DFT results

DFT-PBEsol predicts that TiOF [R3̄m] (biaxial ε_∥ = +1%, (0001) plane) has a magnetic moment of 0.3 μB per atom.
PBE0@PBE gives 4H-SiC [P6₃mc] (biaxial ε_∥ = -1%, (112̄0) plane) a theoretical smallest direct gap of 5.094 eV. In experiments on unstrained SiC (cubic, F-43m), the smallest direct gap is 6.0 eV (300 K).
DFT-PBE predicts that ordered In₀.₇₅Al₀.₂₅As [Pmm2] (fixed In₃AlP₄ cell) has a mean distance to the nearest neighbour of 2.484 Å and a mean distance from the As site to its 4 nearest neighbours of 2.531 Å.
DFT-PBE predicts that Hf3Pt [P63/mmc] has a density of states within about 0.2 eV of the Fermi level of 1.007 states/eV per atom.
SCAN predicts that HfZrCrN₃ [I4mm] has a magnetic moment of 0.4 μB per atom.
DFT-PBE gives ordered Ga₀.₅Al₀.₅P [R3m] (biaxial ε_∥ = -3%, (0001) plane) a lattice constant a of 3.767 Å, a lattice constant c of 19.70 Å, a density of 3.264 g/cm³, a mean distance to the nearest neighbour of 2.288 Å, a shortest distance from P to its first shell of neighbours of 2.218 Å and a longest distance from P to its first shell of neighbours of 2.360 Å.
PET-OMat-S (machine-learned potential) predicts that Pt₃CoSi₄ [Pm] has a shear modulus (Hill average) of 74.76 GPa, a Young's modulus (Hill average) of 197.2 GPa, a Poisson's ratio (Hill average) of 0.319, a longitudinal speed of sound in a polycrystal of 5.070 km/s, a transverse speed of sound in a polycrystal of 2.616 km/s and an elastic Debye temperature of 358.7 K.
DFT-PBE predicts that hcp Sc [P63/mmc] has a volume of 25 Å³ per atom. When it is measured, the volume is 24.81 Å³/atom (diffraction).